DFT results

DFT (PBEsol) gives tetragonal NaMg4SbBi2 in P4/mmm a formation energy per atom of -0.30 eV/atom.

OFR2 gives rhombohedral Sc2Al3Ge in R-3m a calculated band gap of 0.00 eV.

PBEsol+DMFT predicts that SrPd2P2 in I4/mmm has a calculated band gap of 0.00 eV. When it is measured, the band gap is 0 eV (a metal, no gap).

r2SCAN meta-GGA predicts that cubic IrCoAl2 in Fm-3m has a volume per atom of 12.5 Å³/atom.